First-principles data

[PBEsol] tetragonal TaRu3Ge2 (tantalum ruthenium germanide) (P4/mmm, #123), +1.6% uniaxial strain along [001]: near-Fermi-level density of states (DOS, window half-width ≈ 0.2 eV) = 0.605 states/eV per atom, axial stress under uniaxial loading (tensile positive) = 3.787 GPa
[PBEsol] cubic YTiInGa intermetallic (F-43m, #216) (remark: not the ground state): frequency of the lowest Γ-point optical mode (negative values denote imaginary frequencies) = 132.7 cm-1
[HSE06] monoclinic Y4HfZrN6 (yttrium hafnium zirconium nitride) (C2/m, #12), -3.6% biaxial strain in the (001) plane: atomic volume = 13 Å³/atom
[HSE06] hexagonal TiPdAl intermetallic (P63/mmc, #194), +1% biaxial strain in the (0001) plane: near-Fermi-level density of states (DOS, window half-width ≈ 0.2 eV) = 0.461 states/eV per atom
[r²SCAN] Hf2VN3 (Immm): mean distance to the closest neighbouring atom = 2.214 Å, a-axis length = 3.181 Å, b lattice parameter = 4.447 Å, c-axis lattice parameter = 9.361 Å, average nearest-neighbor distance at the 6-coordinate V site = 2.229 Å
[optPBE-vdW] tetragonal MgLaSn2 intermetallic (P4/mmm, #123) (remark: doubtful): Fermi-surface average of vF = 6.102 10⁵ m/s
[HSE06] tetragonal NiCu4 intermetallic (I4/m, #87): atomic volume = 12 Å³/atom
[rVV10] orthorhombic F1 N1 O1 (P212121, #19), at 4.5 GPa (remark: doubtful: the cells may differ in a second way, such as a distortion that only some of them made, so their differences needn't come from the stated change): frequency of the lowest Γ-point optical mode (negative values denote imaginary frequencies) = 56.88 cm-1
[PBEsol] rhombohedral TaNb3C3 (tantalum niobium carbide) (R3m, #160) (remark: doubtful: the average over energy may be far from the value at the Fermi level itself, and can even change the other way): near-Fermi-level density of states (DOS, window half-width ≈ 0.2 eV) = 0.382 states/eV per atom
[HSE06] monoclinic ordered Si0.5Sn0.5 (Cm, #8), at 3 GPa (remark: doubtful): calculated Eg^dir = 0.474 eV
[r²SCAN] MnCo3 (Pm-3m): near-Fermi-level density of states (DOS, window half-width ≈ 0.2 eV) = 0.753 states/eV per atom, Fermi-surface average of vF = 3.261 10⁵ m/s, spin polarization ratio near the Fermi energy = -58.70 %, maximum spin magnetic moment on a single atom = 3.570 Bohr magnetons [experimental value: Co0.75Mn0.25 (alloy, Fm-3m): ordered moment 0.6 μB (for Co, average moment)]
[vdW-DF-cx] Zn3MoN4 (Pmn21), -1% biaxial strain in the (001) plane: atomic volume = 12 Å³/atom [experimental value: unstrained Zn3MoN4 (Pmn21): volume 12.33 Å³/atom (295 K, diffraction)]
[LDA] C3BrN (P21/m), at 2 GPa: atomic volume = 15 Å³/atom
[DSH] monoclinic AgP2 (silver phosphide) (P21/c, #14), +1% biaxial strain in the (100) plane: calculated Eg^dir = 1.382 eV
[LDA] Nb3Ru (P4/mmm): atomic volume = 16 Å³/atom
[MACE-MPA-0 (machine-learned potential)] NiCoO2 (R-3m), +2.4% biaxial strain in the (0001) plane (remark: without LO-TO splitting): highest phonon wavenumber at q = 0 (without LO–TO splitting) = 595 cm-1